DFT results

We ran PET-OMat-S (machine-learned potential) on hexagonal Ni7Si4 (P-6m2) (remark: without LO-TO splitting) and found that its top optical phonon is 426 cm-1.
We ran PET-OMat-S (machine-learned potential) on zincblende OZn (biaxially strained by -1.5% in the (110) plane) (remark: without LO-TO splitting) and found that its top optical phonon is 377 cm-1. Experimentally, unstrained OZn (P63mc) has a highest zone-centre phonon of 551.7 cm⁻¹ (single crystal, 10 K, inelastic neutron scattering).
When tetragonal AgIO4 (I-42m) (+2% (001) biaxial strain, out-of-plane dimension fixed) is calculated with PBE+D3(BJ) (remark: without LO-TO splitting), the top optical phonon is 760 cm-1.
We ran PBE+D3(BJ) on Mo4Se5Te3 (Pm) (-1.5% biaxial strain in the (001) plane) (remark: without LO-TO splitting) and found that its top optical phonon is 334 cm-1.
When ScBi2AlO6 (R3) is calculated with GGA-PBE (remark: without LO-TO splitting), the top optical phonon is 575 cm-1.
When monoclinic As3SbSe3Te3 (Pm) is calculated with r2SCAN+rVV10 (remark: without LO-TO splitting), the top optical phonon is 230 cm-1.
When monoclinic Ga2Pd3Sb2 (C2/m) is calculated with PET-OMat-S (machine-learned potential) (remark: without LO-TO splitting), the top optical phonon is 205 cm-1.
We ran SevenNet-l3i5 (machine-learned potential) on tetragonal Hf2N (P42/mnm) (biaxially strained by +2.4% in the (001) plane) (remark: without LO-TO splitting) and found that its top optical phonon is 437 cm-1.
We ran GGA-PBE on orthorhombic CPbSnV (Pmm2) (remark: without LO-TO splitting) and found that its top optical phonon is 620 cm-1.
We ran PET-OMat-S (machine-learned potential) on monoclinic ordered Zr0.25Ti0.75Si (Pm) (remark: without LO-TO splitting) and found that its top optical phonon is 427 cm-1.
When tetragonal HfO2 (P42/nmc) (+2% (110) biaxial strain, out-of-plane dimension fixed) is calculated with WC (remark: without LO-TO splitting), the top optical phonon is 648 cm-1. Experiment gives unstrained HfO2 (P21/c) a highest zone-centre phonon of 773 cm⁻¹ (Raman scattering).
When Pb3GeSi6 (R3m) is calculated with PET-MAD-S 1.6 (machine-learned potential) (remark: without LO-TO splitting), the top optical phonon is 452 cm-1.
We ran GFN1-xTB (tight binding) on trigonal ordered Si0.5Ge0.5 (P3m1) (remark: without LO-TO splitting) and found that its top optical phonon is 433 cm-1. In the lab, Si0.5Ge0.5 (diamond-type random alloy, Fd-3m) shows a highest zone-centre phonon of 490 cm⁻¹ (film, 300 K, Raman scattering).
We ran PET-OMAD-S (machine-learned potential) on trigonal Cd2S3SeZn2 (P3m1) (biaxially strained by +1.5% in the (0001) plane) (remark: without LO-TO splitting) and found that its top optical phonon is 324 cm-1.
When a two-dimensional structure of CdCl6Ti (+2.4% in-plane biaxial strain) is calculated with PET-OMat-S (machine-learned potential) (remark: without LO-TO splitting), the top optical phonon is 340 cm-1.
When Zr4Co4Sb3As (P-43m) is calculated with PET-OMat-S (machine-learned potential) (remark: without LO-TO splitting), the top optical phonon is 258 cm-1.